First-principles data

Formula & Space group & experiment & Functional & Calculated band-gap energy [eV] \\
\hline
zinc-blende GaSb & F-43m & band gap = 0.81 eV (zincblende, 4 K) & PBEsol+D3 & 0.2 \\
PbV$_2$O$_6$ & Pnma & band gap = 2.6 eV & HSE06 & 3.2 \\